Simulation summary

We ran band alignment (HSE06, as a correction to r2SCAN+rVV10) on the (101̄0) face of silicon carbide [P6₃mc, #186] (against: water) and found that its HSE06 driving force for photocatalytic H₂ evolution at pH 7 is 1.13 eV, its E(O₂/H₂O) − EV (HSE06, pH 7) is 0.93 eV and its limiting overpotential available for splitting neutral water on the most stable crystal face at the HSE06 level is 0.93 eV.
We ran hybrid DFT (HSE06) on CuNb₃O₈ [P2₁/c, #14] and found that its calculated Eg (direct) is 1.86 eV and its calculated band gap with SOC is 1.76 eV. Experiment gives it a smallest direct gap of 1.45 eV (powder, optical absorption edge) and a band gap of 1.3 eV (300 K).
We ran DFT (r2SCAN) on Ba₆La₃Cu₆Ta₃O₂₅ [Pmm2, #25] and found that its E_f is -2.60 eV/atom.
We ran revTPSS on Ca₂IrPd₇Al₂ [Pmmm, #47] and found that its magnetic moment is 0.00 μ_B/atom.
We ran DFT (r2SCAN) on Y₄MgI [P6̄m2, #187] and found that its ρ is 4.45 g/cc, its formation energy ΔEcp relative to the most competing phases is 146 meV per atom, its atomization energy per atom is 3.50 eV/atom and its Fermi-level density of states is 0.69 per eV per atom.
When Hf₃NbSi₆As₂ [P1̄, #2] is calculated with DFT (r2SCAN), the magnetic moment is 0.00 μ_B/atom.
We ran DFT (r2SCAN) on CoIr₃Ga₄ [Im3̄m, #229] and found that its modulus of rigidity is 71 GPa and its elastic modulus is 194 GPa.
We ran DFT (r2SCAN) on Hf16Ni31CdAl16 [I-43m] and found that its modulus of rigidity is 44 GPa and its elastic modulus is 122 GPa.